Calculations on a neutral molybdenum-on-titanium antisite defect (MoTi) (site 3 of 3) in titanium molybdenum silicide (Ti3MoSi4) (Pmmm, orthorhombic) (under -1.5% of biaxial strain in the (010) plane (on the ordered crystal's own axes), 32-atom cell, from the pure elements) with optB86b-vdW (remark: doubtful: it includes the strain energy of another functional's geometry) yield a ΔEf of 1.3 eV.
Calculations on TiHfPbSrO6 (Pmmm, orthorhombic) with DFT-LDA (remark: doubtful: it includes the strain energy of another functional's geometry) yield a formation enthalpy of -3.1 eV per atom.
Calculations on ordered Cd2.5Zn0.5PAs (Cmmm, orthorhombic) with PET-OMat-S (machine-learned potential) yield a B0 of 30 GPa.
With r2SCAN+D4, we obtain for the (11-20) surface of ordered Cd0.5Hg0.5S0.5Te0.5 (P3m1, trigonal) (8.9 Å film) a calculated bandgap energy of 1.3 eV.
Calculations on SnGeCSi2 (Cm) with r²SCAN yield a density of states N(E) averaged over approximately EF ± 0.4 eV of 0.235 states/eV per atom.
Experimentally, Sb2Se3 (Pnma) has an electron mass of 2.2 m_e. With PBE+D3(BJ), we obtain for Sb2Se3 (antimony selenide) (Pnma, orthorhombic) (remark: doubtful: the k-points may have missed a band edge, or a crossing of bands) an electron effective mass m* of 0.51 mₑ.
With PET-OMAD-S (machine-learned potential), we obtain for lithium scandium telluride (LiScTe4) (P2_1/c, monoclinic) a B0 of 33 GPa.
With r²SCAN, we obtain for carbon incorporated on the boron sublattice (CB) (site 1 of 2) in GaB2As3 (P3m1, trigonal) (1 in 8) a length of lattice vector a of 3.594 Å, a cell parameter along the c axis of 8.871 Å, an average distance from the dopant site to its 4 nearest neighbors of 2.149 Å and a change in average atomic volume of -0.174 %.
Calculations on neutral oxygen at an interstitial site (O_i) in ZrN (zirconium nitride) (P6_3/mmc, hexagonal) (36-atom cell, Zr-rich) with MACE-MPA-0 (machine-learned potential) yield a ΔEf of -0.6 eV.
Calculations on a sheet of Bi2Sb4Se6Te3 (C2/m) (2 layers) with r2SCAN+D3(BJ) yield an energy of cleavage of 0.3 J m⁻².
Calculations on the (10-10) surface of wurtzite GaSb (P63mc) (11.2 Å film) with PBE+D3(BJ) (remark: doubtful: it includes the strain energy of another functional's geometry) yield a γ_surf of 0.6 J m⁻².
With r2SCAN+rVV10, we obtain for ordered Mg0.5Cd0.5S (P3m1, trigonal) an average volume per atom of 24 Å3/atom.
With GGA-PBE, we obtain for a (100)-oriented slab of HfO2 (hafnium oxide) (about 8 Å thick) a calculated smallest valence-to-conduction band gap at the same k-point of 4.107 eV.
With GGA-PBE, we obtain for ordered Cd0.5Hg0.5Te (R3m, rhombohedral) an average volume per atom of 36 Å3/atom.
With GGA-PBE, we obtain for carbon incorporated on the nitrogen sublattice (CN) in rocksalt titanium nitride (Fm-3m, cubic) (1 in 16) (remark: doubtful: it includes the strain energy of another functional's geometry) a ΔE_sub of 1.4 eV.
Calculations on CdInAlO4 (R3m) with GGA-PBE (remark: doubtful) yield an ε(0) of 11.
With GGA-PBE, we obtain for lithium gold phosphide (Li2AuP) (P6_3/mmc, hexagonal) (remark: without LO-TO splitting) a highest-frequency Γ mode without LO–TO splitting of 424 cm-1.
As measured, InSe (P-6m2) has a = 4.005, c = 16.64 Å (X-ray diffraction). As measured, InSe (phase not stated) has a density of 5.55 g/cm³. Calculations on epsilon-indium monoselenide (P-6m2, hexagonal) with PBE+D3(BJ) yield a length of lattice vector a of 4.025 Å, a cell parameter along the c axis of 16.56 Å, a mass per unit volume of 5.542 g/cm³, an average nearest-neighbor distance of 2.655 Å and a mean interlayer d-spacing of 8.278 Å.
Calculations on BaSnHf2O6 (Amm2) with HSE06@PBE yield a calculated bandgap energy of 4.5 eV.
With PBE+D3, we obtain for the (11-20) surface of InGaZnO4 (IGZO) (R3m, rhombohedral) (6.7 Å film) an ionization potential (IP) of 6.3 eV.
Calculations on a (110)-oriented slab of NiW intermetallic (about 9 Å thick) with GGA-PBEsol yield an electron work function of 4.5 eV.
Calculations on the (010) surface of W3Ag2 (Fmmm) (6.7 Å film) with MACE-MPA-0 (machine-learned potential) yield a γ_surf of 1.9 J m⁻².
With PBE+D3(BJ), we obtain for ordered In0.5AlGa0.5O3 (R3, rhombohedral) a calculated bandgap energy of 3.1 eV.
Calculations on neutral interstitial sulfur (S_i) in cadmium zinc sulfide (Cd6ZnS7) (P1, triclinic) (28-atom cell) with PBE0@PBE yield a calculated max. energy gap near EF of 2.503 eV and a calculated energy gap between occupied and unoccupied states of 2.503 eV.
Calculations on the (10-10) surface of PbSnS2 (R-3m) (6.0 Å film) with GGA-PBE yield an electron affinity of 4.0 eV.
Calculations on Zn4Se3S (P-43m) with GGA-PBEsol yield a ⟨ε∞⟩ of 7.077, a long-wavelength refractive index n∞ averaged over polarisation directions of 2.660 and a refractive index difference ne − no of 0.000.
With HSE, we obtain for the (11-20) surface of SnPbSTe (R3m, rhombohedral) (8.6 Å film) a calculated bandgap energy of 1.3 eV.
When TiO2 (Pbcn) is measured, the band gap is 3.18 eV (powder, nanostructure, valence-loss EELS and UV-VIS diffuse reflectance). With r²SCAN, we obtain for a neutral Ti vacancy in TiO2-II (Pbcn) (24-atom cell) a calculated max. energy gap near EF of 1.504 eV and a calculated energy gap between occupied and unoccupied states of 0.296 eV.
Calculations on ordered RuGe0.5Si0.5 (P2_1, monoclinic) with PET-OMAD-S (machine-learned potential) (remark: without LO-TO splitting) yield a highest-frequency Γ mode without LO–TO splitting of 417 cm-1.
With GGA-PBE, we obtain for Si4Ge3C (P-43m, cubic) an average volume per atom of 18 Å3/atom.
With GGA-PBE, we obtain for the (010) surface of GeCSi6 (Cm) (7.4 Å film) an ionization potential (IP) of 4.9 eV.
Calculations on Hf3C2N (Immm, orthorhombic) with PET-OMat-S (machine-learned potential) yield an aggregate shear-wave velocity VS of 3.713 km s⁻¹ and a Debye characteristic temperature from elastic data of 529.9 K.